| formula | space group | system | theory | remark | result | measured |
|---|---|---|---|---|---|---|
| lanthanum lutetium tungsten oxide (LaLu5WO12) | P1 | - | HSE06 hybrid DFT | - | calculated smallest valence-to-conduction band gap at the same k-point 4.402 eV | - |
| ordered GaP0.8Sb0.2 | Imm2 | - | GLLB-SC | - | calculated smallest valence-to-conduction band gap at the same k-point 1.262 eV | - |
| α-silver aluminum oxide | - | (10-10) biaxial strain, ε∥ = +1.5%, ε⊥ = 0 | HSE06 hybrid DFT | - | calculated smallest valence-to-conduction band gap at the same k-point 4.191 eV | - |
| K2HfCl2I4 | C2/m | +1.2% uniaxial strain along [001] | LAK | - | calculated smallest valence-to-conduction band gap at the same k-point 2.626 eV | - |
| scandium niobate | F-43m | - | HSE06 hybrid DFT | - | calculated smallest valence-to-conduction band gap at the same k-point 6.142 eV; modulus of rigidity (Hill average) 12.98 GPa; Young's modulus (Voigt–Reuss–Hill average) 36.95 GPa; C11 91.69 GPa; C12 74.71 GPa; C44 17.25 GPa | ScNbO4 (monoclinic wolframite-type, P2/c): band gap = 4.8 eV (powder, UV-vis diffuse reflectance) |
| barium titanium vanadium oxide (BaTiV2O8) | P-3m1 | - | DD-r²SCANH | - | calculated smallest valence-to-conduction band gap at the same k-point 4.757 eV | - |
| Ga2NP | Pmc21 | same cell size and shape as Al2NP | M06-HF | - | calculated smallest valence-to-conduction band gap at the same k-point 6.521 eV | - |
| sodium lithium thallium chloride (Na2LiTlCl6) | Fm-3m | - | DFT (PBEsol) | - | calculated smallest valence-to-conduction band gap at the same k-point 1.675 eV | - |
| cesium sodium rhodium fluoride (Cs2NaRhF6) | Fm-3m | (001) biaxial strain, ε∥ = +4.5%, ε⊥ = 0 | rSCAN | - | calculated smallest valence-to-conduction band gap at the same k-point 2.385 eV | - |
| strontium silver selenide (SrAg2Se2) | P-3m1 | - | r2SCAN meta-GGA | - | calculated smallest valence-to-conduction band gap at the same k-point 0.973 eV | - |
| Hf3ZrO8 | P2/m | - | HSE12 | - | calculated smallest valence-to-conduction band gap at the same k-point 5.919 eV | - |
| bismuth(III) phosphate | Cmcm | pressurized to 8 GPa | HSE06 hybrid DFT | - | calculated smallest valence-to-conduction band gap at the same k-point 5.581 eV | - |
| lithium silver lead fluoride (LiAgPbF6) | P312 | - | HSE06 hybrid DFT | - | calculated smallest valence-to-conduction band gap at the same k-point 2.773 eV | - |
| BaSr2HfSn2O9 | P3m1 | - | mTASK | - | calculated smallest valence-to-conduction band gap at the same k-point 4.876 eV | - |
| β-cristobalite silicon dioxide | I-42d | - | PBEsol+D3 | doubtful: it relaxed to a cell whose proportions differ from the given one's by over 8% | calculated smallest valence-to-conduction band gap at the same k-point 6.290 eV | SiO2 (P42/mnm): optical gap = 8.75 eV (single crystal, 290 K, optical absorption threshold) |
| ordered Hg0.25Zn0.75S | R3m | - | HSE06 hybrid DFT | - | calculated smallest valence-to-conduction band gap at the same k-point 1.882 eV | - |
| AlB3N4 | P-4m2 | pressurized to 6 GPa | DD-r²SCANH | - | calculated smallest valence-to-conduction band gap at the same k-point 5.667 eV | - |
| RbGeSbBr6 | P312 | +2% [0001] uniaxial strain | r2SCAN meta-GGA | - | calculated smallest valence-to-conduction band gap at the same k-point 3.018 eV | - |
| PbS2 | Fd-3m | on the lattice of SnS2 | HSE06 hybrid DFT | - | calculated smallest valence-to-conduction band gap at the same k-point 0.976 eV | - |
| zinc hafnium nitride (ZnHfN2) | I41/amd | - | WC | - | calculated smallest valence-to-conduction band gap at the same k-point 1.641 eV | - |
| K2TeBr4 | I4/mmm | same cell size and shape as K2TeI4 | r2SCAN meta-GGA | - | calculated smallest valence-to-conduction band gap at the same k-point 2.151 eV | - |
| magnesium metasilicate | R3c | - | HSE06 hybrid DFT | - | calculated smallest valence-to-conduction band gap at the same k-point 7.591 eV | MgSiO3 (enstatite, Pbca): band gap = 8.8 eV (300 K, normal-incidence specular reflectance) |
| K3InBr4 | I4/mmm | +3.6% biaxial strain in the (001) plane | DFT (PBEsol) | - | calculated smallest valence-to-conduction band gap at the same k-point 2.466 eV | - |
| Na2YSbTe4 | P2/m | same cell size and shape as Na2LaSbTe4 | HSE06 hybrid DFT | - | calculated smallest valence-to-conduction band gap at the same k-point 1.579 eV | - |
| ordered Mg0.75Cd0.25S | P-43m | -1.5% [001] uniaxial strain | HSEsol | - | calculated smallest valence-to-conduction band gap at the same k-point 3.696 eV; energy relative to the unstrained structure 0.498 meV atom⁻¹; σ_uniaxial (tensile > 0) -0.428 GPa | - |
| CoSb2-type iridium pernitride | - | -1.2% [010] uniaxial strain | HSE06 hybrid DFT | - | calculated smallest valence-to-conduction band gap at the same k-point 1.806 eV; energy relative to the unstrained structure 3.797 meV atom⁻¹; σ_uniaxial (tensile > 0) -11.39 GPa | - |
| aluminum yttrium lutetium oxide (AlY2LuO6) | P3m1 | - | HSE06 hybrid DFT | - | calculated smallest valence-to-conduction band gap at the same k-point 4.812 eV | - |
| YSeCl | F-43m | - | PBEsol+SOC | - | calculated smallest valence-to-conduction band gap at the same k-point 2.309 eV | - |
| ordered HgS0.75Te0.25 | Cm | - | rMGGAC | - | calculated smallest valence-to-conduction band gap at the same k-point 0.165 eV | - |
| strontium silver arsenide (Sr2AgAs) | R-3m | - | DFT (PBEsol) | - | calculated smallest valence-to-conduction band gap at the same k-point 0.467 eV | - |
| silver mercury tin sulfide (Ag2HgSnS4) | I-42m | +1% [001] uniaxial strain | HISS | - | calculated smallest valence-to-conduction band gap at the same k-point 1.558 eV; energy relative to the unstrained structure 0.260 meV atom⁻¹; σ_uniaxial (tensile > 0) 0.343 GPa | unstrained Ag2HgSnS4 (wurtzite-stannite, Pmn21): band gap = 1.32 eV |
| RbAlTe2 | I4/mcm | on the lattice of KAlTe2 | HSE06 hybrid DFT | - | calculated smallest valence-to-conduction band gap at the same k-point 2.721 eV | - |